First-principles data

[r2SCAN] Na2ScTa2O8 (space group P4/mmm): calculated energy gap = 0.00 eV
[SevenNet-l3i5 (machine-learned potential)] In2PN (space group R3m): lowest zone-centre optic mode frequency (negative when imaginary) = 63.28 cm⁻¹
[PBEsol] Al4NPAs2 (space group R3m), at 9 GPa: V/N = 17.3 Å³ per atom
[LDA] hexagonal Ag1 In1 (space group P6̄m2, #187), +2% uniaxial strain along [11-20], other dimensions held: electronic density of states near the Fermi level (within about 0.2 eV) = 0.287 states/eV per atom, strain energy = 2.345 meV/atom, stress along the uniaxial loading direction (positive for tension) = 1.877 GPa
[PBEsol] trigonal Hf1 N2 Ti1 (space group P3m1, #156), -1% uniaxial strain along [1-100]: lattice parameter a = 3.073 angstrom, cell length c = 15.05 angstrom, theoretical density = 10.24 g cm⁻³, average nearest-neighbor distance ⟨d_NN⟩ = 2.157 angstrom, d_min(N–first shell) = 2.115 angstrom, distance from N to its farthest first-shell neighbor = 2.230 angstrom
[MACE-MPA-0 (machine-learned potential)] tetragonal Ag1 As2 (space group I4/mmm, #139): E − E(Pnnm) = 120.2 meV/atom
[PBEsol] trigonal Cd1 S5 Zn4 (space group P3m1, #156), -1% biaxial strain in the (0001) plane: calculated energy gap = 1.36 eV [measured: Cd1 S5 Zn4 (alloy, F-43m): band gap = 3.25 eV (film, 190 nm, optical absorption)]
[LDA] hexagonal Al1 B1 N2 (space group P6̄m2, #187): calculated energy gap = 2.95 eV
[PBEsol] tetragonal S5 Ta1 V1 (space group I4mm, #107), at 1.5 GPa: V/N = 30.1 Å³ per atom
[PBEsol] tetragonal I1 Mg1 Sc1 Te2 (space group I4̄m2, #119): theoretical density = 4.448 g cm⁻³, average nearest-neighbor distance ⟨d_NN⟩ = 2.822 angstrom, lattice parameter a = 4.332 angstrom, cell length c = 17.96 angstrom, mean Te-site bond distance (CN = 3) = 2.765 angstrom
[MEAM (force field)] titanium nitride, +1% uniaxial strain along [111]: V/N = 9.6 Å³ per atom [measured: unstrained TiN (Fm-3m): volume = 9.51 Å³/atom (diffraction)]
[rev-vdW-DF2] cubic Al2 Pd1 (space group Fm3̄m, #225): V/N = 17.3 Å³ per atom
[PBEsol] hexagonal Fe4 Se1 Te3 (space group P6̄m2, #187): theoretical density = 8.494 g cm⁻³, average nearest-neighbor distance ⟨d_NN⟩ = 2.511 angstrom, lattice parameter a = 3.954 angstrom, cell length c = 9.894 angstrom, mean Fe-site bond distance (CN = 8) = 2.566 angstrom
[rev-vdW-DF2] hexagonal Mg1 Se1 Sn1 Te1 (space group P6̄m2, #187): electronic density of states near the Fermi level (within about 0.2 eV) = 0.576 states/eV per atom
[PBEsol] orthorhombic K1 O6 Pb2 Sc1 (space group Amm2, #38), at 10 GPa: electronic density of states near the Fermi level (within about 0.2 eV) = 0.018 states/eV per atom
[LDA] orthorhombic Co1 Ni1 Sn2 (space group Pmm2, #25), +2.4% uniaxial strain along [100], other dimensions held: total magnetic moment per atom = 0.08 μB per atom
[optB86b-vdW] ScAlN2 (space group P4/mmm), +3% shear strain between [100] and [001]: effective mass of electrons = 0.23 mₑ
[PBE+U] orthorhombic Al1 In1 Mn1 O4 (space group Imma, #74): ΔH_f = -2.47 eV/atom
[PBEsol] Cu2IrAg (space group C2/m): ΔH_f = 0.24 eV/atom
[optB88-vdW] cubic Ga1 Li2 Pt1 (space group F4̄3m, #216), +1.5% biaxial strain in the (110) plane: electronic density of states near the Fermi level (within about 0.2 eV) = 0.343 states/eV per atom, mean carrier speed at the Fermi energy = 8.488 10⁵ m/s
[r2SCAN] rock-salt lanthanum nitride, +2% biaxial strain in the (001) plane: V/N = 19.1 Å³ per atom [measured: unstrained LaN (Fm-3m): volume = 18.62 Å³/atom (diffraction)]
[rev-vdW-DF2] GeC (space group P63/mmc): lowest zone-centre optic mode frequency (negative when imaginary) = 25.87 cm⁻¹
[PBE] InAlTe2 (space group R-3m), -1.2% uniaxial strain along [11-20]: calculated energy gap = 0.00 eV
[PBEsol] orthorhombic zirconium diselenide (space group Pca2₁, #29), at 7.5 GPa: V/N = 20.6 Å³ per atom
[PBE+D3(BJ)] trigonal Mo1 S1 Se3 W1 (space group P3m1, #156), -3% biaxial strain in the (0001) plane: effective mass of electrons = 0.47 mₑ
[r²SCAN+D3(BJ)] WMo3Se3Te5 (space group Pm), -1.5% biaxial strain in the (001) plane: distance from Mo to its farthest first-shell neighbor = 2.862 angstrom, relative change in the (001) interplanar spacing = 1.466 %
[rigid-ion Morse (force field)] tetragonal Ca1 O7 Sr2 Ti2 (space group I4mm, #107), +2.25% biaxial strain in the (100) plane, other dimensions held: strain energy = 12.14 meV/atom, mean in-plane stress (negative in compression) = 6.362 GPa
[PBEsol] rhombohedral La1 O6 Pb2 Ta1 (space group R3, #146), R3 order with 59% unlike pairs: V/N = 15.5 Å³ per atom
[PBE] cubic potassium hexafluoromolybdate(III) (space group Fm3̄m, #225): total magnetic moment per atom = 0.30 μB per atom
[r²SCAN+rVV10] tetragonal Mo1 O1 S1 (space group P4/nmm, #129): electronic density of states near the Fermi level (within about 0.2 eV) = 0.522 states/eV per atom
[MACE-MPA-0 (machine-learned potential)] tetragonal Cl1 Cu1 Mg1 P1 (space group I4̄m2, #119): ΔH_f = -0.57 eV/atom
[optB88-vdW] cubic tricobalt tetroxide (space group Fd3̄m, #227), at 3 GPa: highest spin moment of any atom = 2.221 Bohr magnetons [measured: Co3O4 (normal spinel, Fd-3m) at ambient pressure: ordered moment = 3.02 μB (for Co)]